First-principles data

PET-OMAD-S (machine-learned potential) predicts that YAlN2 (C2/m) has a bulk modulus K of 170 GPa. HSE06 hybrid DFT predicts that sodium tin trichloride (P1) (cell parameters taken from AgSnCl$_{3}$) has a calculated direct gap E$_{g}$,dir of 4.136 eV. r2SCAN+rVV10 predicts that C3H6O (P21/c) (at 3 GPa) has an average volume per atom of 7 Å³ per atom. In the lab, C3H6O (P21/c) at ambient pressure shows a volume of 8.06 Å³/atom (293 K, diffraction). PET-OMat-S (machine-learned potential) predicts that Cu1 Ru1 Sr1 Zn1 (R3m) has a lowest zone-center optical phonon frequency (negative if imaginary) of 61.93 cm-1. r2SCAN meta-GGA predicts that RuRe3 (P21/m) has an average DOS within approximately ±0.2 eV of the Fermi level of 0.821 states/eV per atom. HLE16 predicts that Lu1 O6 Sc2 Y1 (P$\bar{3}$m1) has a direction-averaged optical dielectric constant of 3.818, a directionally averaged long-wavelength refractive index of 1.954 and a birefringence Δn (n$_{e}$ − n$_{o}$) of 0.038. M06-SX gives silicon diselenide (P$\bar{3}$m1) (under biaxial strain of +2.25% in the (0001) plane, other dimensions fixed) an electron effective mass of 0.32 m_e. r2SCAN meta-GGA predicts that HgMgTe2 (R3m) has a lowest zone-center optical phonon frequency (negative if imaginary) of 27.93 cm-1. DFT (PBEsol) predicts that Fe5 Hf4 Nb1 (P4/mmm) (magnetic moments reversed on every other (100) plane) has an average DOS within approximately ±0.4 eV of the Fermi level of 0.693 states/eV per atom, a maximum local spin moment of 0.696 μ_B and an energy difference E − E(FM start) of 1.65 meV per Fe atom. HSE06+D3 predicts that rhombohedral bismuth(III) telluride (under uniaxial strain of +0.8% in the [0001] direction) has a mean transverse normal strain of -0.173 %. r2SCAN meta-GGA predicts that hexagonal Sb$_{2}$Te (under uniaxial strain of +1.5% in the [11$\bar{2}$0] direction) has an average DOS within approximately ±0.2 eV of the Fermi level of 0.067 states/eV per atom. PET-OMat-S (machine-learned potential) gives Cd1 Hg4 Sn1 Te8 Zn2 (Cm) (remark: without LO-TO splitting) a highest Γ-point phonon frequency of 168 cm-1. r2SCAN meta-GGA predicts that Gd3Co2Zn (P4/mmm) (on the lattice of Lu3Co2Zn) has an average DOS within approximately ±0.2 eV of the Fermi level of 0.614 states/eV per atom, a spin polarization near the Fermi level of 3.31 %, a G$_{Hill}$ of 43.94 GPa, an aggregate Young's modulus Y (VRH) of 114.9 GPa, an elastic constant C$_{11}$ of 154.6 GPa and an elastic constant C$_{12}$ of 57.95 GPa. MS-B86bl predicts that Al3 Ni1 Ru2 (P4/mmm) (under uniaxial strain of +0.8% in the [001] direction) has an average volume per atom of 13 Å³ per atom. rSCAN predicts that WZ aluminum arsenide (under uniaxial strain of +2% in the [0001] direction) has an electron effective mass of 0.30 m_e. Experimentally, unstrained AlAs (zincblende, F-43m) has an electron mass of 0.35 m_e (X minimum). PET-OMat-S (machine-learned potential) gives Hf1 Mo2 Si4 Zr3 (Imma) a bulk modulus K of 159 GPa. DFT (PBEsol) gives Ag1 Al6 Co1 Ru2 (Amm2) (at a pressure of 10 GPa) an average DOS within approximately ±0.2 eV of the Fermi level of 0.352 states/eV per atom. HSE06 hybrid DFT gives C40 titanium disilicide (under uniaxial strain of +1% in the [1$\bar{1}$00] direction) an average DOS within approximately ±0.2 eV of the Fermi level of 0.309 states/eV per atom, a strain energy per atom of 1.370 meV per atom and an axial stress under uniaxial loading (tensile positive) of 3.197 GPa. r2SCAN meta-GGA predicts that O4 Pd1 Pt1 Rb2 (Amm2) ((100) biaxial strain, ε = -2.4%) has a lattice parameter a of 6.029 Å, a lattice constant b of 4.657 Å, a c-axis lattice parameter of 11.76 Å, a D$_{calc}$ of 5.396 g/cm³, a mean nearest-neighbour (NN) spacing of 2.164 Å and a shortest O–neighbor distance in the first coordination shell of 1.962 Å. rev-vdW-DF2 predicts that Cr2 S3 Se1 (P3m1) has a ΔH$_{f}$ of -0.7 eV atom⁻¹. PET-OMat-S (machine-learned potential) gives Mo2 Nb1 Re4 Ta1 (P$\bar{4}$m2) an elastic constant C$_{44}$ of 116.0 GPa, a Poisson's ratio (Hill) of 0.312, an aggregate compressional wave velocity V$_{P}$ of 5.204 km s⁻¹, a polycrystalline transverse sound velocity of 2.719 km s⁻¹ and a Debye temperature derived from elastic moduli of 360.0 K. DFT (PBEsol) gives Eu1 Li4 P3 (P4/mmm) an average volume per atom of 16 Å³ per atom. DFT (PBEsol) predicts that Ge1 Rh1 Sc1 (P$\bar{6}$2m) (under uniaxial strain of +1.6% in the [11$\bar{2}$0] direction) has an average volume per atom of 16 Å³ per atom. M06-2X predicts that cubic double perovskite strontium aluminum niobate ((001) biaxial strain, ε = +3%) has a calculated direct gap E$_{g}$,dir of 7.768 eV. BEEF-vdW predicts that Al2 Ti5 V1 (R$\bar{3}$m) has a magnetic moment per atom of 0.4 μ_B/atom. HSE06 hybrid DFT gives Br1 Ni1 O3 Sr2 (P4/nmm) (cell parameters taken from Sr$_{2}$NiO$_{3}$Cl) an average DOS within approximately ±0.4 eV of the Fermi level of 0.126 states/eV per atom, a spin polarization near the Fermi level of 74.89 % and a maximum local spin moment of 1.029 μ_B. v2-sregTM gives S2 Te4 V3 (P3m1) (magnetic moments reversed on every other (11$\bar{2}$0) plane) an average DOS within approximately ±0.4 eV of the Fermi level of 0.780 states/eV per atom and a maximum local spin moment of 0.721 μ_B. HSE06 hybrid DFT gives Co1 P2 Rh4 Sr1 (Immm) a calculated electronic band gap of 0.0 eV. OFR2 gives NbW8 (I4/mmm) an average volume per atom of 16 Å³ per atom. DFT (PBEsol) predicts that V4N (Pm-3m) (-1% biaxial strain in the (110) plane) has an average DOS within approximately ±0.2 eV of the Fermi level of 1.196 states/eV per atom, a strain energy per atom of 0.257 meV per atom and an avg. in-plane stress (+ = tension) of -0.650 GPa. HSEsol predicts that silver aluminium selenide (P$\bar{4}$m2) ((001) biaxial strain, ε = +3%) has a photon energy at which the absorption coefficient reaches 10 μm⁻¹ of 3.268 eV, a power reflection coefficient at 589 nm of 20.04 %, a n(589 nm) of 2.615, an extinction coefficient k at 589 nm of 0.119, a n(193 nm) of 2.500 and an extinction coefficient k at 193 nm of 1.644. In the lab, unstrained AgAlSe2 (chalcopyrite, I-42d) shows a refractive index of 2.47. r2SCAN meta-GGA gives Ag2 Cs1 Rb1 S1 Se1 (Amm2) a ΔH$_{f}$ of -0.8 eV atom⁻¹.